Computed values

At the r²SCAN level, perovskite KMgF3 [Pm-3m] shows a ΔHf of -3.6 eV per atom.
According to r2SCANh, HfMoSb4 [Cm] has a total magnetic moment per atom of 0.0 μB/atom.
At the r²SCAN level, Ag2CdSiSe3S [Cm] shows a volume of 25 A^3/atom.
According to r²SCAN, the (210) surface of LaAu [Pnma] has a surface energy γ of 0.8 J m⁻².
At the r²SCAN level, a (210) slab of Ba2AgInO4 [P4/mmm] shows a surface energy γ of 0.8 J m⁻².
According to HSE, Mg3P2 [Ia-3] has a theoretical Eg^dir of 2.24 eV. In the lab, it shows a band gap of 1.6 eV (approximate value).
At the AFQMC on cohesion (with the RPA's size correction) level, Rb2As3 [Fmmm] shows an E_coh (AFQMC) of 2.559 eV per atom and a correlation fraction of the cohesive energy (E_coh^corr/E_coh) of 64 %.
At the HSE level, ZnAlCrO4 [Imma] shows a theoretical Eg^dir of 5.15 eV, a ρ_calc of 5.02 g cm⁻³ and an energy above the lowest-energy combination of other phases of 2 meV per atom.
At the r²SCAN level, the (110) surface of CaIn [Pm-3m] shows a surface energy γ of 0.7 J m⁻².
At the AFQMC on cohesion (against r2SCAN) level, CaCd2P2 [P-3m1] shows a change in cohesive energy on going from DFT to auxiliary-field QMC of -0.09 eV per atom.
At the r²SCAN level, a (101) slab of ThNi2 [Cmmm] (spin-unpolarized) shows a surface energy γ of 1.4 J m⁻².
At the the RPA on formation and cohesion (on r2SCAN's orbitals) level, BaSi [Cmcm] shows an E_coh (RPA) of 3.62 eV per atom and a RPA energy of formation ΔEf of -0.49 eV per atom. Experiment gives it a formation enthalpy of -100.2 kJ/mol (powder, Knudsen effusion vapour pressures).
At the r²SCAN level, a (112) slab of MnGaGe [P4/nmm] shows a WF of 4.3 eV.
At the r²SCAN level, a (110) slab of V8MoTc2 [C2/m] shows a surface energy γ of 3.1 J m⁻².
According to r²SCAN, a (100) slab of rock-salt ZrC has a WF of 4.1 eV. Experimentally, ZrC (Fm-3m) has a work function of 3.8 eV.
At the HSE level, ordered Ga0.5Al0.5N [P3m1] shows a theoretical bandgap of 4.2 eV.